DFT results

With GGA-PBEsol, we obtain for WMoGeSi3 in P4mm (under +2% of biaxial strain in the (001) plane) a density of states N(E) averaged over approximately E_F ± 0.4 eV of 0.150 states/eV per atom.
Calculations on the (100) surface of NiSb2 in Pnnm (7.8 Å film) with GGA-PBE yield an avg. NN distance r_NN of 2.484 Å, a z_max − z_min of the slab's atomic positions of 7.426 Å and a minimum interatomic distance of 2.458 Å.
Calculations on a two-dimensional (2D) nanosheet of ordered BiSbSe0.5Te2.5 in Pm (2 layers thick) with PBE+D3(BJ) yield a cleaving energy of 0.45 J m-2.
Calculations on tin incorporated on the aluminum sublattice (SnAl) (site 5 of 5) in ordered W0.5Mo0.5Al5 in P312 (1 of 30 replaced) with GGA-PBE yield a density of states N(E) averaged over approximately E_F ± 0.4 eV of 0.199 states/eV per atom.
Calculations on the RuSbS(001) surface in P21/c (8.6 Å thick layer) with DFT-LDA (remark: doubtful: it includes the strain energy of another functional's geometry) yield a surface energy σ of 1.39 J m-2.
With rev-vdW-DF2, we obtain for a sheet of C in R-3m (3 layers) a cleaving energy of 0.37 J m-2.
With r2SCAN+D3(BJ), we obtain for phosphorus incorporated on the nitrogen sublattice (PN) (site 3 of 4) in ordered Al0.5In0.5N in Cm (1 of 16 replaced) (remark: doubtful: it includes the strain energy of another functional's geometry) an energy of substitution of 2.30 eV.
Calculations on SnC2Si2 in Cm with r²SCAN yield an avg. distance from C to its 4 NNs of 1.886 Å.
With GGA-PBE, we obtain for ordered MoSi0.5Ge0.5 in P21 a cell volume per atom of 15.1 Å³/atom.
Calculations on a neutral antimony vacancy defect (VSb) (5-fold site) in Zr2CuSb3 in P-4m2 (24 atoms/cell) with GGA-PBEsol yield a density of states N(E) averaged over approximately E_F ± 0.4 eV of 0.657 states/eV per atom.
With r2SCAN+D3(BJ), we obtain for ordered Hf0.5Zr0.25Ti0.25S2 in P2/m a cell volume per atom of 21.7 Å³/atom.
Calculations on the hexagonal rhodium monoboride(10-10) surface (5.8 Å thick layer) with GGA-PBEsol yield a surface energy σ of 2.70 J m-2.
Calculations on zinc incorporated on the gallium sublattice (ZnGa) (site 3 of 3) in AlGa5N6 in R3 (1 of 10 replaced) with GGA-PBE yield a unit-cell edge length a of 5.554 Å, a c of 15.67 Å, a ⟨d_NN⟩ (dopant site, 4-fold coordination) of 2.037 Å and a change in average atomic volume of 0.497 %.
Calculations on a neutral native silicon interstitial (Si_i) in Pt2MoSi3 in Pmc21 (24 atoms/cell) with GGA-PBEsol yield a maximum host-atom displacement Δr_max of 1.822 Å.
With GGA-PBE, we obtain for Ag2Co5 in C2/m a cell volume per atom of 13.0 Å³/atom.
Calculations on BaS2 (barium disulfide) in C2/c with HSE yield a theoretical E_gap of 2.71 eV. Experiment gives BaS2 (C2/c) a band gap of 2.72 eV (nanostructure, diffuse reflectance).
Calculations on lead incorporated on the aluminum sublattice (PbAl) (next to 2 As and 2 P) in Al3Ga3P5As in P1 (1 of 6 replaced) with r²SCAN (remark: doubtful: it includes the strain energy of another functional's geometry) yield an energy of substitution of 2.94 eV.
With HSE06@PBE, we obtain for GeTe (germanium telluride) in Ibam (remark: doubtful: the step to a band edge, which was taken from another method's bands, may not hold here) a theoretical direct band gap of 0.566 eV.
Calculations on the ordered Mg0.5Zn0.5O(11-20) surface in R-3m (7.5 Å thick layer) with GGA-PBE yield an ionization potential (IP) of 4.42 eV.
Calculations on a (010) slab of Sr2Si (distrontium silicide) in Pnma (10.2 Å thick layer) with HSE06@PBE yield an E_vac − E_CBM of 2.28 eV.
Calculations on a neutral tin vacancy defect (VSn) (site 2 of 2) in SnSi2 in P3m1 (24 atoms/cell) with PW91 yield a total spin magnetic moment of the cell of 0.000 μ_B and a maximum atom-resolved spin moment of 0.000 μ_B.
Calculations on gallium incorporated on the zinc sublattice (GaZn) (site 4 of 5) in Zn5MnO6 in P3m1 (doped with 6.67% gallium) with GGA-PBEsol yield a total spin magnetic moment of the cell of 14.95 μ_B and a maximum atom-resolved spin moment of 4.347 μ_B.
Calculations on a slab model of the (001) surface of ScP (scandium phosphide) (thickness ~11 Å, Y replacing the outermost Sc atoms) with GGA-PBE yield an avg. NN distance r_NN of 2.653 Å, a distance between the outermost atomic planes of 8.341 Å and a separation between a replacement atom and the closest atom in the rest of the thin film of 2.659 Å.
With GGA-PBEsol, we obtain for the ordered Mg0.5Cd0.5ScV(100) surface in Cmmm (7.6 Å thick layer) a surface energy σ of 1.43 J m-2.
With GGA-PBEsol, we obtain for a neutral nitrogen vacancy defect (VN) in TaN (tantalum nitride) in P-3m1 (N-rich limit, 36-atom supercell) a defect formation energy of 4.04 eV.
Calculations on CdZnS2 in P3m1 with WC yield a theoretical E_gap of 1.47 eV.
Calculations on Al7Ni6Ru in P4/mmm with revPBE yield an E_form of -0.64 eV atom⁻¹.
Calculations on the InHg(11-20) surface in R-3m (5.6 Å thick layer) with PBE+D3 (remark: doubtful: it includes the strain energy of another functional's geometry) yield a surface energy σ of 0.54 J m-2.
With revPBE, we obtain for the (110) surface of VMn in Pm-3m (9.9 Å film) (remark: doubtful) a WF of 4.63 eV.
With HSE06@PBE, we obtain for Cd5S4Se in Imm2 a theoretical direct band gap of 1.707 eV.
Calculations on a slab model of the (100) surface of NaZnSb (sodium zinc antimonide) (thickness ~11 Å, Li replacing the outermost Na atoms) with GGA-PBEsol (remark: doubtful: the gap is so narrow that the bands may be crossed or inverted) yield a theoretical E_gap of 0.06 eV.
Calculations on the AuNiMn2(110) surface in P4/mmm (4.2 Å thick layer) with DFT-LDA yield a density of states N(E) averaged over approximately E_F ± 0.2 eV of 0.583 states/eV per atom and a maximum atom-resolved spin moment of 3.837 μ_B.